Calculated properties

C₆H₈N₂O₂ [P2₁/c], +2.4% (001) biaxial strain by RS-DDH → calculated band gap 4.5 eV
C40 tantalum disilicide, -1.5% (0001) biaxial strain by r2SCAN meta-GGA → calculated band gap 0.0 eV; vs experiment: unstrained TaSi2 (P6222): band gap = 0 eV (a metal, no gap)
lead monosulfide [P6₃mc], -1% (0001) biaxial strain by r²SCAN0 → calculated band gap 1.7 eV; vs experiment: unstrained PbS (Fm-3m): band gap = 0.4 eV (bulk)
Sn3SSeTe [Imm2] by r2SCAN meta-GGA → calculated band gap 0.0 eV
Sn₂Ir₂La [I4/mmm] by optB86b-vdW → calculated band gap 0.0 eV
SnC₂N₂Se₂ [P-1], at a pressure of 3 GPa by evGW0@r²SCAN → calculated band gap 3.4 eV
RuAl2 [Cmcm] by HISS → calculated band gap 0.0 eV; vs experiment: RuAl2 (Fddd): band gap = 0.3 eV (polycrystal, 95% dense, Arrhenius fit of resistivity above 500 K)
Zr₂Al₂BaO₈ [P-3] by revPBE0 → calculated band gap 6.7 eV
CdHg₂STe₂ [I-4m2] by DFT (PBEsol) → calculated band gap 0.0 eV
orthorhombic silicon(IV) selenide [Ibam] by HSE06@PBE → calculated band gap 2.6 eV; vs experiment: SiSe2 (phase not stated): band gap = 2.4 eV
NiCo₂Fe₅ [R3m], +3.6% equibiaxial strain in (0001), other strain components zero by HSE06 hybrid DFT → calculated band gap 0.0 eV
ordered Hf₀.₁₂₅Ti₀.₈₇₅O₂ [P1], +2% strain applied along the [001] axis by GFN1-xTB (tight binding) → calculated band gap 2.0 eV
Sc₂GeO₅ [C2/c], +2% strain along [010], no Poisson relaxation by r2SCAN meta-GGA → calculated band gap 4.8 eV
Pt₂MoCrTi₄ [P4/mmm] by HSE06 hybrid DFT → calculated band gap 0.0 eV
Al4CN2Se [I-42m] by DFT-LDA → calculated band gap 0.4 eV
Cu₂Ni₇ [C2/m] by HSE06 hybrid DFT (remark: doubtful: the cell isn't fully relaxed) → calculated band gap 0.0 eV
NiCo₆Ti₅ [Immm], sheared by +0.75% between the [010] and [100] axes by OFR2 → calculated band gap 0.0 eV
PtPd₇W [Imm2] by DFT (PBEsol) → calculated band gap 0.0 eV
LiAs₃O₈ [C2/m], +3% equibiaxial strain in (001), other strain components zero by vdW-DF-C09 → calculated band gap 1.0 eV
MnCu3 [Pm-3m] by DFT (PBEsol) (remark: not the ground state) → calculated band gap 0.0 eV
Mg₂PbSe₂Te [Immm], +0.75% strain applied along the [001] axis by HSE06 hybrid DFT → calculated band gap 1.0 eV
krypton [P6₃/mmc] by r²SCAN+D3(BJ) → calculated band gap 8.0 eV; vs experiment: Kr (solid, Fm-3m): band gap = 11.61 eV
rock-salt stannous sulfide, at a pressure of 1.5 GPa by vdW-DF2 → calculated band gap 0.0 eV; vs experiment: SnS (Pnma) at ambient pressure: band gap = 1.06 eV (single crystal, 300 K, indirect, XPS and IPES)
Sc3As2Bi [P63/mmc], on the lattice of Sc3P2Bi by r2SCAN meta-GGA → calculated band gap 0.0 eV